Simulation summary

B3LYP run on millerite (nickel(II) sulfide) finished: cell volume per atom = 15.6 Å3/atom [observed: volume 13.96 Å³/atom (diffraction)]
rVV10 run on CeOs4P12 (Im-3) finished: cell volume per atom = 16.2 Å3/atom
MACE-MPA-0 (a learned potential that was trained on PBE), at its own relaxed structure and not DFT's run on L21 Pd2ZrSn finished: cell volume per atom = 18.2 Å3/atom
BLYP run on KOs2O6 (Fd-3m) finished: cell volume per atom = 15.1 Å3/atom [observed: volume 14.25 Å³/atom (diffraction)]